In experiments on ZrPd (Cm), the formation enthalpy is -122.6 kJ/mol (high-temperature mixing calorimetry at 1400 K). At the MACE-MPA-0 (machine-learned potential) level, B2 ZrPd shows an energy of formation of -0.59 eV/atom.
At the r2SCAN level, monoclinic Sn₃Ge₂SiN₈ in #6 (-2% equibiaxial strain in (001)) shows an energy relative to the unstrained cell of 9.295 meV/atom and a mean in-plane stress, positive in tension of -5.096 GPa.
At the LDA level, trigonal VTeSe in #156 shows a density of states within about 0.2 eV of the Fermi level of 0.898 states/eV per atom, a mean Fermi velocity of 2.682 10⁵ m/s, a spin polarisation near the Fermi level of 0.30 % and a largest spin moment on one atom of 0.226 μB.
According to PBE, cubic cesium antimonide in #225 has a volume of 50.7 Å³/atom.
According to SCAN, tetragonal scandium tantalate in #115 (pressurized to 2 GPa) has a theoretical smallest direct gap of 3.424 eV.
At the LDA level, cubic Si₄GeC₃ in #215 shows a lowest optical phonon at the zone centre (negative if imaginary) of 202.5 cm⁻¹.
According to PBE+D3(BJ), trigonal Sn₂S₃Se in #156 (+0.5% equibiaxial strain in (0001)) has a strain normal to the (0001) plane of -0.388 %.
At the PBE level, monoclinic ScAlIn₂N₄ in #10 (-2% equibiaxial strain in (001)) shows a static permittivity of 43.5.
According to PBEsol, rhombohedral SnPbTe₂ in #166 has a lowest optical phonon at the zone centre (negative if imaginary) of 38.88 cm⁻¹.
At the PBE level, gamma-Ge3N4 in Fd-3m (remark: doubtful) shows an energy relative to the P63/m structure of 106.2 meV/atom.
At the LDA level, Ti2C in Fd-3m (+3% biaxial strain in the (001) plane) shows a density of states within about 0.4 eV of the Fermi level of 0.597 states/eV per atom.
At the r2SCAN level, trigonal RuCo₂Si₆ in #164 shows an energy of formation of -0.36 eV/atom.
According to r2SCAN, cubic Ca₂OsGaO₆ in #225 (remark: not the ground state) has a density of 6.292 g/cm³, a mean distance to the nearest neighbour of 2.088 Å, a lattice constant a of 7.721 Å and a mean distance from the Ca site to its 12 nearest neighbours of 2.730 Å.
In the lab, Ba2BiTaO6 (R-3) shows a band gap of 3.2 eV (film, 40 nm, optical absorption). According to HSE06@PBE, cubic double perovskite Ba₂BiTaO₆ has a theoretical smallest direct gap of 3.785 eV.
According to r2SCAN, MnFePt3Ni3 in P-4m2 (+3% biaxial strain in the (001) plane, other dimensions held) has a net moment of 1.33 μB/atom.
At the PBEsol level, monoclinic K₂SnGeO₄ in #5 shows a theoretical smallest direct gap of 2.645 eV.
Experimentally, ZrSiO4 (I41/amd) has a volume of 10.86 Å³/atom (diffraction). At the LAK level, tetragonal zirconium silicate in #113 shows a volume of 10.3 Å³/atom.
At the GFN1-xTB (tight binding) level, Ga3AlAs4 in P3m1 (+0.5% biaxial strain in the (0001) plane) shows an energy relative to the unstrained cell of 0.463 meV/atom and a mean in-plane stress, positive in tension of 0.614 GPa.
According to PBE, monoclinic CuCd₂GaTe₄ in #8 has a mean distance from the Te site to its 4 nearest neighbours of 2.755 Å.
According to optB88-vdW, monoclinic InGa₂BN₄ in #6 (remark: doubtful: it includes the strain energy of another functional's geometry) has an energy of formation of -0.45 eV/atom.
At the PBEsol level, a free-standing 2D crystal of tungsten disulfide (biaxial strain ε_∥ = +2%) shows an ionization energy of 5.70 eV.
Experimentally, Cu (Fm-3m) has a = 3.61 Å (cubic) and a density of 8.96 g/cm³ (cubic, 298 K). At the PBE level, copper shows a lattice constant a of 3.632 Å, a density of 8.811 g/cm³ and a mean distance to the nearest neighbour of 2.568 Å.
At the PBE level, trigonal TiSiC₂ in #156 (remark: without LO-TO splitting) shows a top optical phonon of 715 cm-1.
In the lab, Al2Cu (I4/mcm) shows a bulk modulus of 113.4 GPa (4.2 K, ultrasonic pulse-echo). At the r2SCAN+rVV10 level, fluorite-type Al₂Cu shows a bulk modulus of 108 GPa.
At the PBEsol level, orthorhombic InGaAl₄P₆ in #21 ([010] axis strained uniaxially by +0.75%) shows a longest distance from In to its first shell of neighbours of 2.516 Å and a mean transverse strain of -0.251 %.
According to PBE, monoclinic MgZnSi₂N₄ in #4 ([001] axis strained uniaxially by -1.5%) has a mean electron mass of 0.35 m_e.
According to PBE+D3(BJ), SiO2 in P6222 (+1.5% shear strain between [1-100] and [11-20]) (remark: doubtful) has a hole mass (harmonic mean over directions) of 3.033 m_e.
According to PBE, PbCdSeTe in Amm2 (at 2 GPa) has a volume of 29.5 Å³/atom.
At the PBEsol level, monoclinic rubidium niobate in #6 (keeping the KNbO₃ lattice) (remark: doubtful: the cells may differ in a second way, such as a distortion that only some of them made, so their differences needn't come from the stated change) shows a mean distance to the nearest neighbour of 2.099 Å and a mean distance from the Rb site to its 12 nearest neighbours of 2.829 Å.
According to PBEsol, WReS2Se2 in P-6m2 has a density of states within about 0.2 eV of the Fermi level of 0.372 states/eV per atom.
According to WC, tetragonal BiInO₂Se in #107 has a density of states within about 0.2 eV of the Fermi level of 0.181 states/eV per atom.
At the LDA level, monoclinic RuNiSi₂ in #4 (+1.6% equibiaxial strain in (100)) shows a volume of 12.0 Å³/atom.